Computed values

HISS+SOC run on Ta6CSb in R-3, rhombohedral finished: average volume per atom = 16.8 A^3/atom
AK13 run on Se in C2/m, monoclinic, under an applied pressure of 2 GPa finished: calculated minimum vertical band gap = 0.767 eV; vs expt.: Se (P3221) at ambient pressure: smallest direct gap 1.95 eV (at an unstated temperature)
DFT (PBEsol) run on CuLaBaS2Se in Cmcm, orthorhombic finished: hole effective mass (harmonic mean over directions) = 0.646 m_0
r²SCAN+rVV10 run on ZnO in R3m finished: average volume per atom = 11.7 A^3/atom; vs expt.: ZnO (P63mc): volume 11.90 Å³/atom (293 K, diffraction)
B3PW91 run on SnZnCu2Se4 in I-42m, tetragonal finished: calculated band gap E_g = 0.94 eV; vs expt.: SnZnCu2Se4 (tetragonal, I-4): band gap 1.0 eV
PBEsol+DMFT run on VMg4O5 in I4/m, tetragonal (remark: not the ground state) finished: maximum dynamically screened moment of a d shell in the paramagnetic state = 2.922 μ_B, maximum instantaneous local moment of a d shell = 2.994 μ_B
hybrid DFT (HSE06) run on ordered CaHf0.5Zr0.5N2 in P2/m, monoclinic finished: average volume per atom = 13.1 A^3/atom
MS-PBEl run on AlTe in Fm-3m, cubic, -0.75% uniaxial strain parallel to [001] finished: average volume per atom = 24.5 A^3/atom